DFT results

Q: What does SevenNet-l3i5 (machine-learned potential) give for Sn4STe3 (Pm)?
A: The cell volume per atom is 31.4 Å³/atom.

Q: What does MACE-MPA-0 (machine-learned potential) give for Fe (I4/mmm) (remark: doubtful)?
A: The cell volume per atom is 10.3 Å³/atom.
Experiment gives Fe (Im-3m) a volume of 11.64 Å³/atom (10 K, diffraction).

Task: estimate the DFT (PBEsol) result for Ca6SnGeO2 (P4/mmm) (-1.2% biaxial strain in the (001) plane).
Answer: cell volume per atom 20.7 Å³/atom

Task: estimate the PET-MAD-S 1.6 (machine-learned potential) result for Ni2GeSi (Pmc21).
Answer: cell volume per atom 12.6 Å³/atom